First-principles data

UHfC2 (space group P4/mmm)
functional: DFT (r2SCAN)
V/N: 14.0 Å³ per atom

CuFeS2 (space group I-42d)
functional: DFT (r2SCAN)
V/N: 18.0 Å³ per atom
experiment: volume = 18.22 Å³/atom (diffraction)

KZn(CO3)F (space group P-6c2)
functional: DFT (r2SCAN)
V/N: 12.9 Å³ per atom
experiment: volume = 13.02 Å³/atom (293 K, diffraction)

Pa2HfIn4 (space group P4/mbm)
functional: DFT (r2SCAN)
V/N: 26.0 Å³ per atom

LaZn2P2 (space group P-3m1)
functional: DFT (r2SCAN)
V/N: 20.1 Å³ per atom

Na7InS3 (space group I4/mmm)
functional: DFT-PBEsol
V/N: 23.5 Å³ per atom

K3TmU3O12 (space group R-3m)
functional: DFT (r2SCAN)
V/N: 16.0 Å³ per atom

Y4Se3S3 (space group R32)
functional: DFT (r2SCAN)
V/N: 27.1 Å³ per atom

Li3SrAlTe4 (space group P-43m)
functional: DFT (r2SCAN)
V/N: 33.4 Å³ per atom

Tl2InCrI6 (space group R-3)
functional: DFT (r2SCAN)
V/N: 40.8 Å³ per atom

CaCl2 (space group Pca21)
functional: DFT (r2SCAN)
V/N: 25.2 Å³ per atom
experiment: CaCl2 (Pnnm): volume = 28.09 Å³/atom (diffraction)

ScRh3HgIn (space group P3m1)
functional: DFT (r2SCAN)
V/N: 16.4 Å³ per atom

K6ZnS4 (space group P63mc)
functional: r²SCAN+rVV10
V/N: 28.2 Å³ per atom

NaCl-type ZrS, spin polarisation off
functional: DFT (r2SCAN)
V/N: 17.8 Å³ per atom
experiment: ZrS (P4/nmm): volume = 19.88 Å³/atom (diffraction)

LiClO2 (space group P42/ncm)
functional: r²SCAN+rVV10
V/N: 13.7 Å³ per atom
experiment: volume = 14.35 Å³/atom (293 K, diffraction)

Ba2SnP2F2 (space group P-4m2)
functional: BEEF-vdW
V/N: 24.8 Å³ per atom